DFT results

Calculations on CsPbClBr2 (#123) (under uniaxial strain of -4.5% in the [100] direction) with r2SCAN yield a calculated E_g (direct) of 1.742 eV. Experimentally, unstrained CsPbClBr2 (alloy, Pnma) has a band gap of 2.59 eV.

With PBE, we obtain for Rb3As5O9 (#157) (constrained to the Cs3As5O9 lattice) (remark: doubtful) an orientationally averaged effective hole mass (harmonic average) of 2.211 mₑ.